| Crystal | Symmetry | Case | Method | Result | experimental value |
|---|---|---|---|---|---|
| Na2Te2O5 | C2/c | - | DFT (r2SCAN) | volume 15.2 Å³/atom | volume = 15.02 Å³/atom (diffraction) |
| HfZrMoCu | F-43m | - | DFT (r2SCAN) | states at the Fermi level per eV per atom of its element (Hf 5d) 0.66; states at the Fermi level per eV per atom of its element (Zr 4d) 0.74; states at the Fermi level per eV per atom of its element (Mo 4d) 0.58; states at the Fermi level per eV per atom of its element (Cu 3d) 0.16 | - |
| CaAgIn6 | Cmmm | - | DFT (r2SCAN) | energy of formation -0.17 eV/atom | - |
| MnTa2F12 | P-1 | - | r2SCAN+U+rVV10 | elastic constant (C44) 17.5 GPa; elastic constant (C55) 19.9 GPa; elastic constant (C66) 12.1 GPa; elastic constant (C14) -4.2 GPa; elastic constant (C15) -1.4 GPa; elastic constant (C16) 0.8 GPa | - |
| Mg5Ga2Bi | I4/mcm | - | DFT (r2SCAN) | volume 22.4 Å³/atom | - |
| Na2Ca3Si6O16 | P-1 | - | r2SCAN with spin–orbit coupling | valence spin splitting 0.00 meV; valence spin splitting coefficient α 0.00 eV Å; conduction spin splitting 0.00 meV; conduction spin splitting coefficient α 0.00 eV Å | - |
| Ra3CaTa2O9 | P-3m1 | - | DFT (r2SCAN) | electron mass (in the ab plane) 0.82 m_e; electron mass (along c) 1.2 m_e | - |
| Fe6Ni5Pd | Cmmm | - | DFT (r2SCAN) | plasma frequency 6.39 eV; rms Fermi velocity 5.55 ×10⁵ m/s; resistivity times mean free path 8.38 ×10⁻¹⁶ Ω m²; lowest plasma frequency 6.14 eV; highest plasma frequency 6.64 eV; resistivity times mean free path along best axis 7.63 ×10⁻¹⁶ Ω m² | - |
| Pr7Ni3 | P63mc | - | DFT (r2SCAN) | reflectance (450 nm) 60 %; reflectance (550 nm) 62 %; reflectance (633 nm) 60 %; reflectance (650 nm) 59 % | - |
| BaAlRuO6 | P312 | - | DFT (r2SCAN) | field gradient Vzz (Ba) -1.71 ×10²¹ V/m²; field gradient's asymmetry (Ba) 0.06; quadrupole coupling size (Ba) 9.79 MHz; highest NQR line (Ba) 4.90 MHz; field gradient Vzz (Al) -0.38 ×10²¹ V/m²; field gradient's asymmetry (Al) 0.10 | - |
| K2CdI2Br2 | Ama2 | - | r2SCAN+rVV10 shifted to the HSE06 gap | refractive index at 589 nm (along a) 1.91; refractive index at 589 nm (along b) 1.84; refractive index at 589 nm (along c) 1.89 | - |
| Y2InSbO7 | Imma | - | DFT (r2SCAN) | energy of formation -2.77 eV/atom | - |
| BaMgGa3 | Cmcm | - | DFT (r2SCAN) | plasma frequency 3.34 eV; rms Fermi velocity 4.96 ×10⁵ m/s; resistivity times mean free path 22.9 ×10⁻¹⁶ Ω m²; lowest plasma frequency 2.61 eV; highest plasma frequency 4.26 eV; resistivity times mean free path along best axis 14.4 ×10⁻¹⁶ Ω m² | - |
| Ag3CuSe2 | I4132 | - | DFT (r2SCAN) | energy above hull 5 meV/atom; cohesive energy 3.06 eV/atom; density 7.37 g/cm³ | Ag1.5Cu0.5Se (alloy, fcc, Fm-3m): density = 7.9 g/cm³ (573 K, X-ray diffraction) |
| SrSiN2 | Cmce | - | DFT (r2SCAN) | electron density of states mass 0.71 m_e; effective density of conduction states at 300 K 1.5e+19 per cm³; distance to the next conduction band 0.42 eV; hole mass 0.97 m_e; hole density of states mass 1.4 m_e; effective density of valence states at 300 K 4e+19 per cm³ | - |
| Ba2TaNbO6 | Fm-3m | - | DFT (r2SCAN) | elastic constant (C11) 309 GPa; elastic constant (C12) 104 GPa; elastic constant (C44) 78.2 GPa | - |
| RaCrTeO6 | C2 | - | DFT (r2SCAN) | mean Bader basin volume (Ra) 29.8 Å³; mean Bader basin volume (Cr) 6.9 Å³; mean Bader basin volume (Te) 8.8 Å³; mean Bader basin volume (O) 15.2 Å³ | - |
| Ca4AlP | P2/c | - | DFT (r2SCAN) | mean Bader charge (Ca) 1.32 e; mean Bader charge (Al) -3.03 e; mean Bader charge (P) -2.26 e | - |
| MgNi2Sn | P63/mmc | tin-119 Mössbauer spectra | DFT (r2SCAN) | isomer shift against CaSnO3 or SnO2 (Sn) 1.38 mm/s; quadrupole splitting (Sn) 1.04 mm/s; field gradient Vzz (Sn) -12.6 ×10²¹ V/m²; field gradient's asymmetry (Sn) 0.00 | - |
| Ca3Au3Si | C2/m | - | DFT (r2SCAN) | width of hyperbolic range 0.00 eV; mean interband ε2 from 800 to 2500 nm 30 | - |
| Yb2NCl3 | P-1 | - | DFT (r2SCAN) | energy of formation -2.15 eV/atom | - |
| KSnSbTe3 | P21/m | - | r2SCAN+rVV10 | mean Bader basin volume (K) 23.2 Å³; mean Bader basin volume (Sn) 27.3 Å³; mean Bader basin volume (Sb) 24.6 Å³; mean Bader basin volume (Te) 45.9 Å³ | - |
| LaMn3Cr4O12 | Im-3 | - | r2SCAN+U | distance to the next valence band of its spin 0.00 eV | - |
| FrCuUSe3 | Cmcm | - | r2SCAN+rVV10 | nearest neighbours (Cu–Se) 2.42 Å; nearest neighbours (U–Se) 2.82 Å; nearest neighbours (Fr–Se) 3.66 Å | - |
| Cd2PAt | I-42d | - | r2SCAN+rVV10 | hole mass (in the ab plane) 0.59 m_e; hole mass (along c) 0.75 m_e | - |
| Ca3GeSi2O9 | P-1 | - | DFT (r2SCAN) | bulk over shear modulus 2.05; longitudinal sound speed 7.03 km/s; transverse sound speed 3.82 km/s; mean sound speed 4.27 km/s; Debye temperature 532 K; minimum lattice thermal conductivity 1.4 W/(m K) | - |
| V5Rh4Pt | P4/mmm | - | DFT (r2SCAN) | mean Bader basin volume (V) 9.9 Å³; mean Bader basin volume (Rh) 16.9 Å³; mean Bader basin volume (Pt) 18.7 Å³ | - |
| CsCuMgS2 | Cmme | - | r2SCAN+rVV10 | electron density of states mass 0.42 m_e; effective density of conduction states at 300 K 6.9e+18 per cm³; distance to the next conduction band 0.64 eV; hole mass 1.5 m_e; hole density of states mass 2.7 m_e; effective density of valence states at 300 K 1.1e+20 per cm³ | - |
| Na8SnSb4 | Fd-3m | - | r2SCAN+rVV10 | nearest neighbours (Sn–Sb) 2.84 Å; nearest neighbours (Na–Sb) 3.17 Å; nearest neighbours (Na–Sn) 3.19 Å | - |
| TiVMnCo | P4mm | - | DFT (r2SCAN) | site moments (V) 0.42 μB; site moments (Mn) -0.55 μB; site moments (Co) 1.27 μB | - |
| Ca2CeZrP4 | P2/m | - | DFT (r2SCAN) | volume 23.0 Å³/atom | - |
| Sr3Ga4Al2 | C2/m | - | DFT (r2SCAN) | absorption of a small sphere in water (400 to 700 nm) 13 μm²/μm³; absorption of a small sphere in water (700 to 1350 nm) 4.8 μm²/μm³ | - |